First-principles data

- L12 NiPt3 in Pm-3m: PBE volume per atom 14.6 Å³ per atom
- K13Mg(PO4)Te6 in R-3m, rhombohedral: r²SCAN volume per atom 36.8 Å³ per atom
- Th2PaSbO5 in P4/nmm, tetragonal: r²SCAN+rVV10 volume per atom 16.1 Å³ per atom
- Na2CdCl4 in Pbam: r²SCAN+rVV10 volume per atom 23.0 Å³ per atom
- orthorhombic LaScO3 in Pnma, orthorhombic: r²SCAN volume per atom 13.3 Å³ per atom; vs measured: volume = 13.31 Å³/atom (diffraction)
- ZnF2 in P3_121, trigonal: r²SCAN volume per atom 13.4 Å³ per atom; vs measured: ZnF2 (P42/mnm): volume = 11.56 Å³/atom (diffraction)
- U2Co6Al19 in C2/m, monoclinic: r²SCAN volume per atom 15.2 Å³ per atom; vs measured: volume = 15.50 Å³/atom (diffraction)
- La2IrSi3 in P6/mmm, hexagonal: r²SCAN volume per atom 21.7 Å³ per atom
- ThCu2Sb2 in P-3m1, trigonal: r²SCAN+rVV10 volume per atom 23.2 Å³ per atom
- LaPd2Ga in Pnma, orthorhombic: r²SCAN volume per atom 19.9 Å³ per atom
- YNb2N4 in C2/m, monoclinic: r²SCAN volume per atom 13.3 Å³ per atom
- NaOH in Cmc2_1, orthorhombic: r²SCAN volume per atom 9.8 Å³ per atom; vs measured: NaOH (P21/m): volume = 10.98 Å³/atom (diffraction)
- NaAs4O6Br in P6/mmm, hexagonal: optB86b-vdW volume per atom 17.4 Å³ per atom; vs measured: NaAs4O6Br (Pnma): volume = 16.65 Å³/atom (diffraction)
- Ca2La2Ni6H in Cm, monoclinic, NM calculation: r²SCAN volume per atom 16.9 Å³ per atom
- NaPt3B in Pm-3m, cubic: r²SCAN+rVV10 volume per atom 14.6 Å³ per atom; vs measured: NaPt3B (P6/mmm): volume = 14.67 Å³/atom (diffraction)
- Ca2SiO4 in Pna2_1, orthorhombic: r²SCAN volume per atom 12.3 Å³ per atom; vs measured: Ca2SiO4 (P21/c): volume = 12.32 Å³/atom (diffraction)
- TiNi6Si in P4/mmm, tetragonal: r²SCAN volume per atom 10.9 Å³ per atom
- Rb2MgSiTe4 in I-42m, tetragonal: r²SCAN volume per atom 35.5 Å³ per atom
- Li3Mg2TaO6 in C2/m, monoclinic: r²SCAN volume per atom 9.4 Å³ per atom
- TbNiSi2 in Cmcm, orthorhombic: r²SCAN volume per atom 16.2 Å³ per atom; vs measured: volume = 16.24 Å³/atom (diffraction)
- CsKMg2Cl6 in P-6m2, hexagonal: r²SCAN+rVV10 volume per atom 26.2 Å³ per atom
- MgHfN2 in R-3m, rhombohedral: r²SCAN volume per atom 11.2 Å³ per atom
- Mg6In2Sn in P-62m: r²SCAN volume per atom 22.7 Å³ per atom
- Sc2OsZn in Fm-3m, cubic: r²SCAN+rVV10 volume per atom 17.0 Å³ per atom